monoclinic MgSiO2(OH)2 (space group P2_1/c)
functional: hybrid DFT (HSE06)
theoretical band gap: 7.27 eV

orthorhombic In2(TeO3)3 (space group Pnma)
functional: DFT (r2SCAN)
theoretical band gap: 3.56 eV

tetragonal Na4OI2 (space group I4/mmm)
functional: hybrid DFT (HSE06)
theoretical band gap: 3.64 eV

rhombohedral Cs3SbTe3 (space group R3m)
functional: DD-RSH-CAM with spin-orbit coupling
theoretical band gap: 2.36 eV

Ti2Ni2InSb (space group P-4m2)
functional: hybrid DFT (HSE06)
theoretical band gap: 0.52 eV

YbSn3 (space group Pm-3m)
functional: DFT (r2SCAN)
theoretical band gap: 0.00 eV

tetragonal BaS2 (space group I4/mcm)
functional: r²SCAN+rVV10
theoretical band gap: 1.74 eV
experimental value: BaS2 (C2/c): band gap = 2.72 eV (nanostructure, diffuse reflectance)

triclinic In3Sn4P3S4 (space group P1)
functional: DFT (r2SCAN)
theoretical band gap: 1.27 eV

LuAc2AlO6 (space group Fm-3m)
functional: hybrid DFT (HSE06)
theoretical band gap: 4.94 eV

CaAl2As2 (space group P63/mmc)
functional: DD-RSH-CAM with spin-orbit coupling
theoretical band gap: 0.82 eV

cubic K3AuSO4 (space group P-43m)
functional: r²SCAN+rVV10
theoretical band gap: 3.88 eV

tetragonal BaAl2S4 (space group I422)
functional: hybrid DFT (HSE06)
theoretical band gap: 4.93 eV
experimental value: BaAl2S4 (cubic, Pa-3): band gap = 4.1 eV

tetragonal SrPd2Si2 (space group I4/mmm)
functional: DFT-PBEsol
theoretical band gap: 0.00 eV

monoclinic AlReO4 (space group C2/m)
functional: hybrid DFT (HSE06)
theoretical band gap: 0.40 eV

phase III KNO3
functional: DD-r²SCANH
theoretical band gap: 8.61 eV

hexagonal PbTe (space group P6_3/mmc)
functional: hybrid DFT (HSE06)
theoretical band gap: 0.81 eV
experimental value: PbTe (rock salt, Fm-3m): band gap = 0.32 eV (300 K)

cubic Ca2TiSiO6 (space group Fm-3m)
functional: hybrid DFT (HSE06)
theoretical band gap: 4.08 eV

tetragonal Cs2SnBr2Cl2 (space group I4/mmm)
functional: hybrid DFT (HSE06)
theoretical band gap: 2.00 eV

CdAlCl4 (space group P-3)
functional: HSE06+D3
theoretical band gap: 3.76 eV

cubic SrGa2O4 (space group Fd-3m)
functional: hybrid DFT (HSE06)
theoretical band gap: 3.80 eV
experimental value: SrGa2O4 (phase not stated): optical gap = 4.7 eV (optical absorption)

tetragonal InTiNbO6 (space group P4_2)
functional: evGW0
theoretical band gap: 4.29 eV

cubic BaCrH3 (space group Pm-3m)
functional: hybrid DFT (HSE06)
theoretical band gap: 0.00 eV

tetragonal AgAlSe2 (space group P-4m2)
functional: DD-RSH-CAM with spin-orbit coupling
theoretical band gap: 2.26 eV
experimental value: AgAlSe2 (I-42d): band gap = 2.55 eV

orthorhombic Si2SBr2 (space group Cmcm)
functional: hybrid DFT (HSE06)
theoretical band gap: 1.48 eV

hexagonal La2PdSb2 (space group P-6m2)
functional: r²SCAN+rVV10
theoretical band gap: 0.00 eV

rhombohedral Li3FeF6 (space group R-3)
functional: hybrid DFT (HSE06)
theoretical band gap: 5.44 eV

tetragonal LiPdH (space group P4_2/mmc)
functional: DFT-PBEsol
theoretical band gap: 0.00 eV

O3-NaCoO2 (space group R-3m)
functional: hybrid DFT (HSE06)
theoretical band gap: 4.10 eV

orthorhombic HgIBr (space group Cmc2_1)
functional: HSE06+D3
theoretical band gap: 2.94 eV
experimental value: HgIBr (alloy, Cmc21): band gap = 2.7 eV (approximate absorption edge from UV-vis diffuse reflectance)

orthorhombic Cu2GeS3 (space group Cmc2_1)
functional: hybrid DFT (HSE06)
theoretical band gap: 1.50 eV
experimental value: Cu2GeS3 (Cc): band gap = 1.59 eV (exciton photoluminescence)

SrMg2Ge2O7 (space group Cmcm)
functional: DFT (r2SCAN)
theoretical band gap: 4.02 eV

monoclinic Ba4ZrB9N9F12 (space group C2)
functional: G0W0 with spin-orbit coupling
theoretical band gap: 6.74 eV